Within HSE06, a two-dimensional structure of molybdenum ditelluride in P63mc, no. 186 (number of layers: 3) is found to have a computed band gap of 1.4 eV. As measured, MoTe2 (P63/mmc) has an optical gap of 1.19 eV (film, 1 layer, 2 K, photoluminescence). The (100) facet of Cs2VF4 in I4/mmm, no. 139 (t_film = 10.6 Å) was studied in HSE03 (remark: not the ground state), where its electron affinity (EA) equals 0.9 eV. Within r²SCAN+rVV10, In incorporated on the Ga sublattice (site 2 of 2) in MnGa2S2Se2 in P1, no. 1 (1 of 10 replaced) is found to have a computed largest spacing between adjacent energy levels near the Fermi level of 1.815 eV and a computed HOMO-LUMO energy gap ΔEHL of 1.815 eV. The (110) facet of ScZrIrAg in F-43m, no. 216 (t_film = 7.0 Å) was studied in PBEsol, where its surface energy equals 1.4 J/m^2. Within PBEsol, a neutral Ni vacancy in NbCo4Ni in F-43m, no. 216 (24-atom simulation cell) is found to have an electronic DOS in a window of about ±0.4 eV centered on the Fermi energy of 1.423 states/eV per atom, a degree of spin polarisation around EF of -51.45 %, a total magnetic moment per cell of 15.32 Bohr magnetons and a maximum atom-resolved spin moment of 1.042 Bohr magnetons. The (110) surface of Mg4Pd5Au in P4/mmm (9.1 Å film) was studied in HSE06 (remark: doubtful: it includes the strain energy of another functional's geometry), where its surface energy equals 1.1 J/m^2. Within TASK, W substituting for V in MgV2O5 in Cmcm (1 in 12) is found to have a total magnetic moment per cell of 13 Bohr magnetons and a maximum atom-resolved spin moment of 1.261 Bohr magnetons. Br incorporated on the S sublattice (site 1 of 4) in hexagonal ZIS in P-3m1, no. 164 (1 of 24 replaced) was studied in r²SCAN+D3(BJ), where its lattice parameter along the a axis equals 3.906 Å, its c-axis lattice parameter equals 24.81 Å, its mean dopant–neighbour distance over the 3 closest atoms equals 2.840 Å and its change in cell volume per atom equals 1.365 %. TlIn3Ga4C6 in Pm, no. 6 was studied in PBEsol, where its electronic DOS in a window of about ±0.4 eV centered on the Fermi energy equals 0.088 states/eV per atom. Zn incorporated on the Cu sublattice in copper(I) tetrachloroaluminate in I-4, no. 82 (12.5% Zn-doped) was studied in r2SCAN, where its total magnetic moment per cell equals 1 Bohr magnetons and its maximum atom-resolved spin moment equals 0.441 Bohr magnetons. The (010) facet of Sn5Se6 in C2/m, no. 12 (t_film = 18.4 Å) was studied in TM, where its electronic DOS in a window of about ±0.2 eV centered on the Fermi energy equals 0.235 states/eV per atom. The (100) facet of NbGeAs in P4/nmm, no. 129 (t_film = 10.7 Å) was studied in r2SCAN, where its electronic DOS in a window of about ±0.2 eV centered on the Fermi energy equals 0.508 states/eV per atom. Within HSE06, neutral interstitial La in La6IrP2Se3 in P-1, no. 2 (36-atom simulation cell) is found to have an electronic DOS in a window of about ±0.4 eV centered on the Fermi energy of 0.407 states/eV per atom. Within r2SCAN, the (100) facet of Bi3Sb2Te2 in C2/m, no. 12 (t_film = 7.2 Å) is found to have a work function of 3.9 eV. Cd incorporated on the Hg sublattice in AgCuHgGeSe4 in I-4, no. 82 (1 of 4 replaced) was studied in r2SCAN, where its energy of substitution equals -0.9 eV. Mg4W3TeO16 in C2, no. 5 was studied in r2SCAN, where its mixing energy relative to MgWO4 and MgTeO4 in the P2/c structure equals -5.799 meV atom⁻¹. IrRhZnSn in F-43m, no. 216 was studied in PBEsol (remark: without LO-TO splitting), where its maximum zone-center phonon frequency (no LO-TO splitting) equals 194 cm^-1. Within LDA (VWN), Ni incorporated on the Ti sublattice in MgTi2O4 in Fd-3m, no. 227 (25% Ni-doped) is found to have an electronic DOS in a window of about ±0.4 eV centered on the Fermi energy of 0.532 states/eV per atom, a degree of spin polarisation around EF of -25.08 %, a total magnetic moment per cell of 1.538 Bohr magnetons and a maximum atom-resolved spin moment of 1.330 Bohr magnetons. Within PBEsol, neutral B at an interstitial site in Sr2Zn4GaSn3 in P-4m2, no. 115 (30-atom simulation cell) is found to have a maximum host-atom displacement Δr_max of 0.833 Å. Within r2SCAN, IrNi2CuAl4 in Pmm2 is found to have an electronic DOS in a window of about ±0.4 eV centered on the Fermi energy of 0.320 states/eV per atom. Within PBEsol, the (110) facet of Cu2HgSiS2Se2 in Fmm2, no. 42 (t_film = 11.1 Å) is found to have an electron affinity (EA) of 5.3 eV. Within PBEsol, Hg3ZrS2Cl6 in P21/c, no. 14 is found to have a lattice parameter along the a axis of 6.739 Å, a cell parameter along the b axis of 7.481 Å and a c-axis lattice parameter of 12.92 Å. In the lab, it shows a = 6.622, c = 12.908 Å (diffraction, on the paper's own axes). Cd incorporated on the Al sublattice in L21 NbRu2Al (1 of 8 replaced) was studied in PET-OMAD-S (machine-learned potential), where its energy of substitution equals 2.3 eV. Within PBEsol, Pt incorporated on the Pd sublattice (11-fold site) in Pd7SnGe2 in Fmmm, no. 69 (1 of 21 replaced) is found to have an energy of substitution of 0.1 eV. The (111) facet of ordered W0.5Mo0.5 in Fd-3m, no. 227 (t_film = 3.6 Å) was studied in r²SCAN+SOC, where its surface energy equals 3.7 J/m^2. Within HSE06, the (311) facet of palladium (t_film = 5.8 Å) is found to have a work function of 5.0 eV. Experimentally, Pd (Fm-3m) has a work function of 5.12 eV (given as minus the chemical potential of the bulk metal). The (001) surface of Eu5Pd2 in C2/c (11.4 Å film) was studied in PBEsol, where its computed band gap equals 0.0 eV. M-type gadolinium tantalate in C2/c, no. 15 was studied in r2SCAN, where its maximum atom-resolved spin moment equals 6.752 Bohr magnetons. Within r2SCAN, Re incorporated on the Mn sublattice (next to 6 Mn and 6 Ni) in Mn2Fe2Ni3 in R3m, no. 160 (12.5% Re-doped) (remark: doubtful) is found to have an electronic DOS in a window of about ±0.4 eV centered on the Fermi energy of 0.795 states/eV per atom, a degree of spin polarisation around EF of -45.24 %, a total magnetic moment per cell of 53.38 Bohr magnetons and a maximum atom-resolved spin moment of 3.496 Bohr magnetons. Within OFR2, Ta8Pb in I4/mmm, no. 139 (remark: doubtful: the cell's symmetry or starting geometry may have kept it from a lower structure) is found to have an electronic DOS in a window of about ±0.4 eV centered on the Fermi energy of 0.948 states/eV per atom. The (10-11) facet of Pd2AuSn4 in R-3m, no. 166 (t_film = 7.5 Å) was studied in PBEsol, where its surface energy equals 0.8 J/m^2. The (110) facet of WCr5 in C2/m, no. 12 (t_film = 11.0 Å) was studied in HSE06, where its work function equals 4.1 eV.